Computed values

According to GFN1-xTB (tight binding), rhombohedral ordered Ga0.4Al0.6P0.6As0.4 [R3m] has a mean atomic volume of 22.1 Å^3/atom.
According to PET-MAD-S 1.6 (machine-learned potential), GeSiCSn [Pmm2] has a mean atomic volume of 18.1 Å^3/atom.
According to PBEsol, trigonal TiCr3Al2C2 [P3m1] (ε_[11-20] = -1.2%, uniaxial) has a mean atomic volume of 11.3 Å^3/atom.
According to vdW-DF-cx, hexagonal ordered W0.5Mo0.5Se2 [P-6m2] (under biaxial strain of +3% in the (0001) plane) has a mean atomic volume of 21.7 Å^3/atom.
According to rev-vdW-DF2, monoclinic ordered SnSe0.5Te0.5 [P21/m] has a mean atomic volume of 29.7 Å^3/atom.
According to PBE+U, Na3Ag3CoO4 [P63mc] has a mean atomic volume of 14.3 Å^3/atom.
According to PBEsol, monoclinic ordered In0.8Ga0.2P0.8As0.2 [Cm] has a mean atomic volume of 24.8 Å^3/atom.
According to PET-OMAD-S+D3(BJ) (machine-learned potential), cubic Cs2TlBiBr6 [Fm-3m] (under biaxial strain of -2.4% in the (001) plane) has a mean atomic volume of 37.3 Å^3/atom.
According to PBE, monoclinic Nb2S5 [P2/m] has a mean atomic volume of 24.7 Å^3/atom.
According to r²SCAN, Hf2C [R-3m] has a mean atomic volume of 16.3 Å^3/atom.
According to PET-MAD-S 1.6+D3(BJ) (machine-learned potential), monoclinic ordered Zr0.5Ti0.5O2 [Pc] has a mean atomic volume of 10.9 Å^3/atom.
At the rev-vdW-DF2 level, rhombohedral GeScSbTe4 [R3m] shows a mean atomic volume of 30.0 Å^3/atom.
At the PET-OMat-S (machine-learned potential) level, orthorhombic Mn2Cu2GeSb [Pmm2] shows a mean atomic volume of 15.6 Å^3/atom.
According to MACE-MPA-0 (machine-learned potential), monoclinic ordered Ge1.5Si1.5N4 [Pm] has a mean atomic volume of 11.6 Å^3/atom.
According to rev-vdW-DF2, PbGe [F-43m] has a mean atomic volume of 33.9 Å^3/atom.
According to r²SCAN, Mg2Zn5O7 [R3m] (+0.5% biaxial strain in the (10-10) plane) has a mean atomic volume of 11.9 Å^3/atom.
According to PBEsol, trigonal ordered Si0.25Ge0.75 [P3m1] (under biaxial strain of -1.5% in the (0001) plane) has a mean atomic volume of 21.6 Å^3/atom.
At the r²SCAN+rVV10 level, triclinic MnSb2F12 [P-1] shows a mean atomic volume of 13.1 Å^3/atom. In the lab, it shows a volume of 14.37 Å³/atom (diffraction).
According to PET-OMAD-S (machine-learned potential), rhombohedral ordered Cd0.2Zn0.8S0.8Te0.2 [R3m] (under biaxial strain of +1% in the (0001) plane) has a mean atomic volume of 22.2 Å^3/atom.
At the PBE level, SrPbAsI [Pmm2] shows a mean atomic volume of 48.5 Å^3/atom.
According to SevenNet-l3i5 (machine-learned potential), rhombohedral ordered Na0.5Li0.5TaO3 [R32] has a mean atomic volume of 11.6 Å^3/atom.
According to PBE, MgHfO3 [R3m] has a mean atomic volume of 14.1 Å^3/atom.
According to PBE+D3(BJ), hexagonal B4N3P [P-6m2] has a mean atomic volume of 10.7 Å^3/atom.
According to SevenNet-l3i5 (machine-learned potential), bcc Th has a mean atomic volume of 32.3 Å^3/atom. In experiments on Th (Im-3m), the volume is 34.71 Å³/atom (diffraction).